DFT results

Crystal, Symmetry, Case, observed, Functional, Remark, Result
LiTi₂N₃, Cmcm, -, -, Boltzmann equation in r2SCAN, -, "directionally averaged lattice contribution to the thermal conductivity at 300 K (DFT, r2SCAN) 21.26 W m⁻¹ K⁻¹"
AgHg4Te4I, Cm, -, -, HSE06+D3, -, E_f -0.2 eV atom⁻¹
YNi₂RhPt₂, Cmmm, element: Y, -, "a learned potential, harmonic, on a structure that the potential relaxed and DFT didn't", -, "minimum optical mode frequency at Γ from a machine-learning force field (MLFF, imaginary modes negative) 25 cm⁻¹; MLIP highest zone-center phonon frequency without the non-analytical correction 313 cm⁻¹; lowest cell-doubling zone-boundary phonon frequency (MLIP, imaginary modes shown as negative) -28 cm⁻¹; frequency of the most unstable phonon mode with a machine-learned interatomic potential (negative, or 0 if all modes are stable) -28 cm⁻¹; MLIP maximum phonon frequency 335 cm⁻¹"
KYGe₄, R3̄m, -, -, PBEsol, -, average volume per atom 25 A^3/atom
BiB3O6, Pca21, -, "BiB3O6 (α, C2): static permittivity = 13.8 (single crystal, 298 K, eps33 component, constant stress, impedance method)", HSE06, -, static dielectric constant 20
Sr₂Mg₂CuP₃, P6₃/mmc, -, -, r2SCAN, -, hole effective mass in the heaviest direction 19.317 m_0; energy separation to the next band at the valence band maximum 0.00 eV; electron Fermi surface complexity factor 6.0
CaMnCdP₂, P3m1, -, -, r2SCAN, -, crystal density 4.23 g/cc; atomization energy per atom 3.45 eV atom⁻¹
SmBiB₂O₆, P1̄, -, -, HSE06, 4f levels left out, theoretical minimum direct band gap 5.11 eV
SrS₅O₁₆, P1, -, -, r2SCAN+rVV10, -, min. optical phonon freq. 38 cm⁻¹; max. Gamma-point phonon frequency (incl. LO/TO splitting) 1514 cm⁻¹; total width Δω of the hyperbolic spectral ranges 516 cm⁻¹; lowest IR-active phonon frequency 41 cm⁻¹
TlTaSe₂, P6₃/mmc, -, -, PBEsol, -, electron-phonon resistivity at 300 K 121 μΩ-cm
LiAgSe, F-43m, -, -, r2SCAN, -, total magnetic moment per atom 0.0 Bohr magnetons per atom
L12 FeNi3, Pm-3m, -, volume = 11.14 Å³/atom (diffraction), PBE, -, average volume per atom 11 A^3/atom
TiNb₂Mo, F4̄3m, -, -, isotropic Eliashberg theory in PBEsol, -, isotropic Eliashberg Tc 15.3 K
RbN3, C2/m, -, -, r2SCAN, -, total magnetic moment per atom 0.0 Bohr magnetons per atom
Nb₆PtCd, Pm3̄, -, -, r2SCAN, -, average volume per atom 18 A^3/atom
TaW2Te6, Cm, -, -, rev-vdW-DF2, -, total magnetic moment per atom 0.0 Bohr magnetons per atom
LiZnP, F4̄3m, -, -, r2SCAN+rVV10, -, min. optical phonon freq. (Γ point) 237 cm⁻¹; max. Gamma-point phonon frequency (incl. LO/TO splitting) 433 cm⁻¹; mean infrared-active phonon frequency 272 cm⁻¹
KNi₂Se₃, R3̄m, -, -, r2SCAN, -, E_f -0.6 eV atom⁻¹
ZrCl₄, P2₁/c, -, ZrCl4 (P2/c): formation enthalpy = -982.6 kJ/mol (298 K), r2SCAN+rVV10, -, E_f -2.1 eV atom⁻¹
NaCdP, P4/nmm, -, -, r2SCAN, -, E_f -0.4 eV atom⁻¹
Li₁₀Hf₂MoN₈, P2₁, -, -, r2SCAN, -, me* 3.84 m_0
CaMgGa, P6̄2m, -, -, "r2SCAN, from the optical spectrum", -, Drude plasma energy ħω_p 3.96 eV
Bi2Sb2Te2S, R-3m, -, -, rev-vdW-DF2, -, E_f -0.2 eV atom⁻¹
NaBi₃O₄I₂, Amm2, -, -, r2SCAN, -, total (electronic + ionic) dielectric constant used for polaron modeling 25.8